Computed values

Calculations on a sheet of SrHfTe6 with revPBE (remark: doubtful) yield a WF of 4.9 eV.
Calculations on InGa3Te2Se2 (P3m1) (-1.6% biaxial strain in the (0001) plane) with PBE+D3(BJ) yield a calculated VBM–CBM gap of 0.6 eV.
Calculations on ZrMoN2 (P-3m1) with GGA-PBEsol yield a modulus of rigidity (Hill average) of 192.6 GPa, an isotropic Young's modulus in the Voigt–Reuss–Hill (VRH) scheme of 477.1 GPa, an elastic stiffness coefficient c11 of 478.2 GPa, an elastic stiffness coefficient c12 of 180.7 GPa, an elastic stiffness coefficient c13 of 186.3 GPa and an elastic stiffness coefficient c33 of 713.7 GPa.
With GGA-PBE, we obtain for Pb2MgTeO6 (Fm-3m) (biaxially strained by -0.5% in the (001) plane) a min. optical phonon freq. at Γ (imag. as negative) of -116.5 cm^-1.
Calculations on GeSi2N4 (Pm) (biaxially strained by -2.4% in the (100) plane) with GFN1-xTB (tight binding) yield a calculated lowest direct bandgap of 4.226 eV.
Calculations on Ga2In2SSe3 (P3m1) (biaxially strained by -2.4% in the (0001) plane) with HSE06@PBE yield a calculated VBM–CBM gap of 1.7 eV.
Calculations on Sc3HfN4 (Pm-3m) with GGA-PBE (remark: without LO-TO splitting) yield an ω_max(Γ) of 534 cm^-1.
With r2SCAN+rVV10, we obtain for silicon carbide (SiC) (P-6m2) ([1-100] axis strained uniaxially by -2%) an average Poisson strain of 0.336 %.
With rev-vdW-DF2, we obtain for 2H-WTe2 (P63/mmc) (remark: without LO-TO splitting) an ω_max(Γ) of 239 cm^-1.
With PET-MAD-S 1.6 (machine-learned potential), we obtain for In2Al2Ba3 (Immm) a min. optical phonon freq. at Γ (imag. as negative) of 45.87 cm^-1.
With GGA-PBE, we obtain for AgAs2 (I4/mcm) an atomic volume of 20 Å³ per atom.
With LDA, we obtain for Ir3RhO8 (Cmmm) (biaxially strained by +2% in the (001) plane) an atomic volume of 11 Å³ per atom.
With CHGNet 0.3.0 (machine-learned potential), we obtain for perovskite lanthanum vanadite (Pnma) an atomic volume of 13 Å³ per atom. As measured, it has a volume of 12.08 Å³/atom (diffraction).
With GGA-PBEsol, we obtain for Al2GaInSb4 (P1) (Cm ordered phase, 46% dissimilar pairs) a calculated VBM–CBM gap of 0.4 eV.
With PET-OMAD-S (machine-learned potential), we obtain for beryllium (Be) (P63/mmc) (external pressure of 16 GPa) an atomic volume of 7 Å³ per atom. In experiments on Be (P63/mmc) at ambient pressure, the volume is 8.11 Å³/atom (diffraction).
With GGA-PBE, we obtain for a sheet of CoPS4 a calculated VBM–CBM gap of 0.8 eV.
Calculations on TiGaCl6 (R3) with rVV10 (remark: without LO-TO splitting) yield an ω_max(Γ) of 323 cm^-1.
With GGA-PBEsol, we obtain for ZnCd3Se4 (R-3m) a DOS near E_F (about ±0.2 eV) of 0.316 states/eV per atom.
Calculations on NbVS4 (P-6m2) with PBE+D3(BJ) yield an atomic volume of 18 Å³ per atom.
With GGA-PBEsol, we obtain for ZrHf3N4 (Pm-3m) a unit-cell edge length a of 4.514 Å, a density ρ of 12.32 g cm⁻³ and an average nearest-neighbor distance ⟨d_NN⟩ of 2.257 Å.
Calculations on RhTa2 (I4/mcm) with BLYP yield a min. optical phonon freq. at Γ (imag. as negative) of 74.90 cm^-1.
With WC, we obtain for NiPdPtFe (Pmmm) (ε_biax = -3.6% in the (010) plane, all other strains zero) a net spin moment of 1.1 μ_B/atom.
With PBE+U, we obtain for TiZr2SiO8 (I-4) (remark: doubtful) a m_h* (harmonic average over directions) of 2.551 m₀.
With revTPSS, we obtain for tetragonal SrTiO3 (I4/mcm) a calculated VBM–CBM gap of 2.0 eV. When it is measured, the band gap is 3.22 eV (perovskite, single crystal, 8 K, photoluminescence).
Calculations on Al2Zn3Pd3 (Pmm2) with GGA-PBEsol yield a density of states at the Fermi level of 0.296 states/eV per atom.
Calculations on AgNa2I3 (P-3m1) with r²SCAN (remark: without LO-TO splitting) yield an ω_max(Γ) of 176 cm^-1.
Calculations on a sheet of ZrSnSe4 with WC yield a DOS near E_F (about ±0.2 eV) of 0.220 states/eV per atom.
Calculations on FeCo2Ni4Au (Pmm2) with WC yield a DOS near E_F (about ±0.2 eV) of 1.002 states/eV per atom, a spin polarisation in the vicinity of the Fermi level of -67.49 % and a max. atomic spin moment m_s of 2.679 μB.
With GGA-PBE, we obtain for AlInAsSb (Pmm2) (biaxially strained by -0.75% in the (100) plane) an E_strain of 1.015 meV/atom and a half-trace of the in-plane stress tensor (compression negative) of -0.750 GPa.
Calculations on Sc3AlGaN5 (Cm) with GGA-PBEsol yield an average Al-site bond length (6 nearest neighbors) of 2.112 Å.
With GGA-PBEsol, we obtain for Mg2Pd3O8 (P63mc) (+2.25% shear strain between [1-100] and [0001]) (remark: doubtful: the k-points may have missed a band edge, or a crossing of bands) an electron band mass of 1.44 m₀.
Calculations on SnGe3Se4 (Pm) (applied [010]–[001] shear of +3.38%) with rev-vdW-DF2 yield an average nearest-neighbor distance ⟨d_NN⟩ of 2.613 Å, a minimum first-shell coordination distance d_min of Se of 2.561 Å and a longest Se bond length in the first coordination shell of 2.800 Å.